First-principles data

## ScTaN2 [P63/mmc], neutral Sc vacancy, 32-atom cell
GGA-PBE results
DOS near EF (about ±0.4 eV): 0.233 states/eV per atom

## Cu7InO4 [P2/m, monoclinic], neutral copper-site vacancy (V_Cu) (site 4 of 4), 24-atom simulation cell
PBE+D3 results
theoretical largest energy gap near the Fermi level: 0.324 eV
theoretical E_gap (HOMO-LUMO): 0.000 eV

## 3R-NbS2 [R3m], sheet, 1 layer
MACE-MPA-0 (machine-learned potential) results
remark: doubtful: it includes the strain energy of another functional's geometry
formation energy from the elements: -1.0 eV atom⁻¹

## InBiSe3 [P2_1/m, monoclinic]
PET-OMat-S+D3(BJ) (machine-learned potential) results
formation energy from the elements: -0.4 eV atom⁻¹

## Pt2Co5Fe3 [P4/mmm, tetragonal]
GGA-PBE results
DOS near EF (about ±0.4 eV): 0.839 states/eV per atom
spin polarisation in the vicinity of the Fermi level: -54.13 %
maximum atom-resolved spin moment: 2.779 μ_B

## AlGa5P2As4 [P1]
PET-OMat-S (machine-learned potential) results
B0: 65 GPa

## Ag3Cl2Br [Immm, orthorhombic]
PET-MAD-S 1.6+D3(BJ) (machine-learned potential) results
volume: 22 Å^3/atom

## Al2InN3 [Cm, monoclinic], oxygen-for-nitrogen substitution (O_N) (site 2 of 6), substituted fraction x = 1/18
r2SCAN+D3(BJ) results
remark: doubtful: it includes the strain energy of another functional's geometry
energy of substitution: -1.5 eV

## Bi2SeTe2 [R3m, rhombohedral], two-dimensional (2D) nanosheet, thickness 1 layer
HSE results
theoretical lowest direct bandgap: 1.845 eV
experiment: bulk Bi2SeTe2 (kawazulite, rhombohedral tetradymite-type, R-3m): band gap = 0.3 eV (single crystal, 295 K, infrared reflectance with Kramers-Kronig analysis)

## Pt2GeSi [Pmn21], (100) surface, 3.6 Å film
GGA-PBEsol results
DOS near EF (about ±0.2 eV): 0.502 states/eV per atom

## Rh2O3 [R-3c], (0001) surface, 4.6 Å film
PET-MAD-S 1.6+D3(BJ) (machine-learned potential) results
surface energy per unit area: 1.9 J m-2

## gamma-tin(II) fluoride [P4_12_12, tetragonal], (0 0 1) facet, 8.2 Å thick film
PET-OMAD-S (machine-learned potential) results
surface energy per unit area: 0.1 J m-2

## SnCuNi2 [Ama2, orthorhombic], (0 1 0) facet, 9.2 Å thick film
GGA-PBEsol results
theoretical Eg: 0.0 eV

## wurtzite gallium(III) arsenide, (11-20) facet, 8.0 Å thick film
PBE+D3 results
conduction band minimum below the vacuum level: 3.8 eV
experiment: GaAs (F-43m): electron affinity = 4.07 eV (p-type)

## Zr2GeSiO8 [Pm, monoclinic]
GGA-PBEsol results
static dielectric constant: 23

## NiCo5 [P2/m, monoclinic], (0 0 1) facet, 18.0 Å thick film
DFT-LDA results
theoretical Eg: 0.0 eV

## chalcopyrite AgGaS2 [I-42d], (110) surface, 8.0 Å film
PBE+D3(BJ) results
ionization potential (IP): 5.9 eV

## AlGaNP [R3m, rhombohedral]
DFT-LDA results
remark: without LO-TO splitting
highest-frequency Γ mode without LO–TO splitting: 675 cm⁻¹

## GaAlNAs [P3m1], (11-20) surface, 5.4 Å film
PBE+D3(BJ) results
remark: doubtful: it includes the strain energy of another functional's geometry
surface energy per unit area: 0.7 J m-2

## magnesium metasilicate [C2/m, monoclinic], (1 0 0) facet, 10.3 Å thick film
HSE06@PBE results
theoretical Eg: 5.0 eV
experiment: bulk MgSiO3 (enstatite, Pbca): band gap = 8.8 eV (300 K, normal-incidence specular reflectance)

## Sn2Pb3S2Se3 [R-3m, rhombohedral], (11-20) facet, 8.6 Å thick film
GGA-PBE results
conduction band minimum below the vacuum level: 3.5 eV

## HfSi2N4 [Pm, monoclinic], neutral nitrogen-site vacancy (V_N) (site 8 of 8), 28-atom simulation cell
GGA-PBE results
remark: doubtful
total spin magnetic moment of the cell: 0.500 μ_B
maximum atom-resolved spin moment: 0.132 μ_B

## boron nitride [P-6m2, hexagonal], two-dimensional (2D) nanosheet, 2-layer stack
rVV10 results
remark: doubtful
ionization potential (IP): 5.9 eV

## SnTiSrBaO6 [I-4, tetragonal], (1 0 0) facet, 8.5 Å thick film
GGA-PBEsol results
conduction band minimum below the vacuum level: 3.8 eV